Computed values

cubic antiperovskite copper palladium nitride; DFT-HSE06; volume 11.5 Å³ per atom
FeCo3Pd2 [P2/m, no. 10]; PET-OMat-S (machine-learned potential); volume 12.7 Å³ per atom
Ca2LaTaO6 [C2/m]; r2SCAN+D3(BJ)+SOC; volume 14.1 Å³ per atom
KAuSe2 [P4/mbm, no. 127], -1% biaxial strain parallel to (100); PET-MAD-S 1.6 (machine-learned potential); volume 27.6 Å³ per atom [experiment: unstrained KAuSe2 (P4/mbm): volume 27.16 Å³/atom (diffraction)]
Nb4AlGeC2 [P-6m2]; DFT-r2SCAN; volume 14.5 Å³ per atom
TlCdRhCl6 [P312, no. 149]; DFT-HSE06; volume 29.3 Å³ per atom
Au2GeSe3 [Cc]; DFT-r2SCAN; volume 25.9 Å³ per atom
Mo2RuRh3Si2 [I4mm]; DFT-r2SCAN; volume 13.5 Å³ per atom
Mg4ZnSe5 [R-3m, no. 166]; DFT-PBEsol; volume 19.9 Å³ per atom
NbTiCN [R3m, no. 160]; DFT-HSE06; volume 10.2 Å³ per atom
B2NP [P-4m2, no. 115], +1% biaxial strain parallel to (001); DFT-PBEsol; volume 8.7 Å³ per atom
beryllium sulfide (BeS) [P42/mnm, no. 136]; DFT-r2SCAN; volume 15.1 Å³ per atom
Pd4Au [Immm, no. 71], +1% biaxial strain parallel to (010); HSEsol; volume 15.0 Å³ per atom
Cs2NaAsCl6 [Fm-3m, no. 225]; DFT-PBEsol; volume 28.3 Å³ per atom
Br3F [Cmc21, no. 36]; r2SCAN+D3(BJ); volume 27.7 Å³ per atom
LuRhF6 [R-3, no. 148]; PET-OMat-S (machine-learned potential); volume 15.5 Å³ per atom